Formula & Symmetry & System & Theory & Remark & Result & experimental value \\
\hline
TiZn2Ga & P4/mmm & on the lattice of VZn2Ga & LDA & - & D(E) averaged from about 0.2 eV below to about 0.2 eV above E$_{F}$ 0.336 states/eV per atom; Fermi-surface average of v$_{F}$ 5.503 10⁵ m/s & - \\
infinite-layer SrCuO2 & P4/mmm & - & PBEsol & without LO-TO splitting & highest optical phonon frequency at Γ 519 1/cm & SrCuO2 (Cmcm): highest zone-centre phonon 580 cm⁻¹ (single crystal, polarized far-infrared reflectivity fit) \\
PtS$_{2}$ & P6$_{3}$mc & (0001) in-plane biaxial strain of -0.8% & r2SCAN+D3(BJ) & - & out-of-plane strain normal to (0001) 1.001 % & - \\
Pd$_{2}$AgAu & P2/m & - & HSE06 & - & calculated electronic band gap 0.00 eV & - \\
Sr$_{2}$ScSbO$_{6}$ & I4/m & (110) in-plane biaxial strain of -0.8% & PBEsol & without LO-TO splitting & highest optical phonon frequency at Γ 782 1/cm & - \\
NiAlCu$_{2}$ & I$\bar{4}$m2 & - & PBEsol & - & (ρλ)_avg over directions 7.768 10⁻¹⁶ Ω m²; basal-plane resistivity scaling figure of merit (ρ$_{0λ}$) 8.721 10⁻¹⁶ Ω m²; ρλ along the c-axis 6.376 10⁻¹⁶ Ω m²; Voigt-Reuss-Hill Poisson ratio ν$_{VRH}$ 0.340; polycrystalline longitudinal sound velocity 5.731 km s⁻¹; speed of sound (shear waves, polycrystal) 2.824 km s⁻¹ & - \\
In$_{3}$Ga$_{5}$P$_{2}$As$_{6}$ & R3m & (0001) in-plane biaxial strain of +0.8% & PBEsol & - & volume per atom 24.3 Å³ per atom & - \\
Na$_{2}$SiSeO$_{6}$ & R3 & (11$\bar{2}$0) in-plane biaxial strain of +1.5% & G0W0+BSE & - & binding energy of the first direct exciton 1.535 eV; energy of the first bright exciton 5.139 eV; BSE refractive index at 589 nm 1.804 & - \\
Y$_{3}$ZnHgIn & I4/mmm & - & vdW-DF3-opt2 & doubtful: it includes the strain energy of another functional's geometry & mixing energy relative to Y$_{3}$Zn$_{2}$In and Y$_{3}$Hg$_{2}$In in the P4/mmm structure 11.27 meV/atom & - \\
HgSnSe & Cmme & - & LDA & - & calculated electronic band gap 0.00 eV & - \\
Cr$_{2}$Co & Fd$\bar{3}$m & (111) in-plane biaxial strain of -1% & r²SCAN & - & volume per atom 11.1 Å³ per atom & - \\
GaAl$_{3}$N$_{3}$P & Amm2 & - & HSE06 & without LO-TO splitting & highest optical phonon frequency at Γ 611 1/cm & - \\